DFT results

1. PdCo5 [P-6m2], -1.2% biaxial strain in the (11-20) plane: DFT (PBE) out-of-plane strain normal to (11-20) 1.082 %
2. SrMnTiSe4 [No. 74], +3% (001) biaxial strain, out-of-plane dimension fixed: DFT (PBEsol) calculated band gap E_g 0.00 eV
3. Zr3HfO8 [P4/mmm]: rev-vdW-DF2 calculated band gap E_g 3.48 eV
4. rutile TiO2, +3% (110) biaxial strain: DFT-LDA volume 10.6 Å^3/atom [expt.: unstrained TiO2 (P42/mnm): volume = 10.39 Å³/atom (diffraction)]
5. LuZnTlC2 [P-4m2]: SevenNet-0 (machine-learned potential) formation energy per atom 0.70 eV atom⁻¹
6. LaYH6O6 [No. 174], +2.4% (0001) biaxial strain: HSE06@PBE calculated E_g^dir 5.455 eV
7. GeSnO4 [No. 65], +1.5% uniaxial strain parallel to [010]: DFT-LDA (remark: doubtful: the pseudopotential, basis or grid may have caused an error) lowest ω_opt(Γ) (< 0 if imaginary) 107.7 cm^-1
8. Zr3TiO8 [No. 121]: SevenNet-l3i5 (machine-learned potential) volume 11.5 Å^3/atom
9. HfSnS2Se2 [No. 156], under 2 GPa: PBE+D3(BJ) lowest ω_opt(Γ) (< 0 if imaginary) 28.03 cm^-1
10. Si3CO8 [No. 5]: DFT (PBEsol) hole effective mass (harmonic mean over directions) 2.242 mₑ, Hill shear modulus 49.64 GPa, VRH Young's modulus 99.07 GPa
11. AlBN2 [No. 156], -3% (0001) biaxial strain, out-of-plane dimension fixed: GLLB-SC calculated E_g^dir 6.754 eV
12. L12 Fe3Ge: DFT-LDA volume 11.2 Å^3/atom [expt.: Fe3Ge (P63/mmc): volume = 12.21 Å³/atom (diffraction)]